DFT results

Compound	Symmetry	Case	Theory	Remark	Result	experiment
YSO	C2/m, no. 12	Cm site ordering, fraction of unlike pairs = 54%	RPA@r2SCAN	doubtful: it includes the strain energy of another functional's geometry	ΔE relative to the Cm ordered structure (82% unlike pairs) 262.9 meV/atom	-
Ni2TiPdGe2	P-6m2, no. 187	-	MS-B86bl	-	mean atomic volume 13.7 Å3/atom	-
Al2WTi2	C2/m, no. 12	-1.2% equibiaxial strain in (001)	r2SCAN	-	calculated band-gap energy 0.00 eV	-
ZnPd5Sb	P4/mmm, no. 123	-	HSE06	doubtful: it includes the strain energy of another functional's geometry	E_f -0.59 eV atom⁻¹	-
Li2ThN2	P-3m1	-	PBEsol	-	E_f -1.12 eV atom⁻¹	-
GaInHf6N	P3m1, no. 156	-	PET-OMat-S (machine-learned potential)	-	mean atomic volume 18.9 Å3/atom	-
Ga2AlFe3Gd3	Amm2, no. 38	-	PBEsol	doubtful	calculated density 8.520 g/cm³; avg. NN distance r_NN 2.658 Å; a-axis length 3.864 Å; lattice parameter b 11.90 Å; cell length c 6.829 Å; average distance from the Fe site to its 9 nearest neighbors 2.727 Å	-
LaNi4Sb2	R-3m	-	MACE-MPA-0 (machine-learned potential)	-	E_f -0.43 eV atom⁻¹	-
ZrRhAl5	P4/mmm	-0.8% biaxial strain in the (100) plane	r2SCAN	-	mean atomic volume 16.6 Å3/atom	-
ZnYSb	P6_3/mmc, no. 194	-	HISS	-	electronic DOS in a window of about ±0.4 eV centered on the Fermi energy 0.462 states/eV per atom	-
VMoSi3C5	P3m1	on the lattice of TaMoSi3C5	r2SCAN	-	avg. NN distance r_NN 1.938 Å; average distance from the V site to its 4 nearest neighbors 1.972 Å	-
Pd3Se4	C2/m, no. 12	uniaxial strain ε = -1% along [100]	PBEsol+DMFT	-	calculated band-gap energy 0.00 eV	-
CuV2	Fmmm, no. 69	+2.4% equibiaxial strain in (001)	TPSS	doubtful: the k-mesh, or the interpolation on it, may be too coarse	electronic DOS in a window of about ±0.2 eV centered on the Fermi energy 0.899 states/eV per atom	-
Lu	P63/mmc	-0.75% uniaxial strain along [11-20]	HSE06	-	mean atomic volume 30.5 Å3/atom	unstrained Lu (P63/mmc): volume = 29.69 Å³/atom (diffraction)
dialuminum tritelluride	I4_1md, no. 109	-	PBEsol	-	compression modulus 18 GPa	-
TiRu2Al5	Pmmm	-	LDA	-	mean atomic volume 13.9 Å3/atom	-
RbGaHf2O6	P4/mmm	at 10 GPa	PET-MAD-S 1.6 (machine-learned potential)	-	mean atomic volume 13.7 Å3/atom	-
NaCdPS4	I-4	-	LDA	-	directionally averaged hole effective mass (harmonic mean) 1.604 m₀	-
YPd2Ge2	I4/mmm	-	AM05	-	calculated band-gap energy 0.00 eV	-
Pt2Nb3	I4/mmm, no. 139	-	PET-MAD-S 1.6 (machine-learned potential)	-	modulus of rigidity (Hill average) 42.86 GPa; Young's modulus (Voigt–Reuss–Hill average) 118.7 GPa; C11 198.7 GPa; C12 178.5 GPa; C13 139.0 GPa; C33 226.2 GPa	-
Pd2PtCoSi5	P3m1, no. 156	uniaxial strain ε = -3% along [0001]	AM05	-	electronic DOS in a window of about ±0.2 eV centered on the Fermi energy 0.415 states/eV per atom	-
Al2Bi3ScO9	C2/m, no. 12	at the lattice parameters of ScBi3Fe2O9	HISS	-	calculated minimum direct band gap 3.275 eV	-
Sn2Au3Co3	Pm, no. 6	uniaxial strain ε = -2% along [010]	HSE12s	-	calculated band-gap energy 0.00 eV	-
SnAl2PbO6	Amm2, no. 38	-	HSE06+BSE	-	median of the optical transition energies 6.969 eV	-
Mn4HgO5	I4/m	spins alternating (001) planes	PBEsol	-	magnetic moment 0.00 μB per atom	-
Cu2SrO2	I4_1/amd, no. 141	-2% equibiaxial strain in (100)	HSE06	-	cell length c 9.637 Å; calculated density 5.610 g/cm³; avg. NN distance r_NN 1.944 Å; shortest bond length from O to its first coordination sphere 1.827 Å; longest O–X distance (X = first-shell neighbor) 1.841 Å; perpendicular strain ε_⊥ along the (100) normal 2.261 %	unstrained Cu2SrO2 (I41/amd): a = 5.48, c = 9.82 Å, density = 5.51 g/cm³ (single crystal, direct density measurement)
Ti2AgLi3Cs4Te8	C2, no. 5	+2% equibiaxial strain in (001)	B3LYP	-	calculated band-gap energy 2.51 eV	-
Ag3Ir4W	I4/mmm, no. 139	-	HSE06	-	compression modulus 219 GPa	-
Al3GaPd4La2	P-4m2, no. 115	uniaxial strain ε = -3.6% along [001]	vdW-DF	-	calculated band-gap energy 0.00 eV	-
beta-vanadia	-	+1% equibiaxial strain in (001)	HSE06+D3(BJ)	-	calculated band-gap energy 2.77 eV	unstrained V2O5 (Pmmn): band gap = 2.2 eV (indirect)
Cu3As2O8	P-1, no. 2	uniaxial strain ε = -1.5% along [100]	r2SCAN	not the ground state	mean atomic volume 11.8 Å3/atom	unstrained Cu3As2O8 (P21/c): volume = 11.85 Å³/atom (diffraction)
GaAlSe2	I4/mcm	-	HSE06	-	E_f -0.71 eV atom⁻¹	-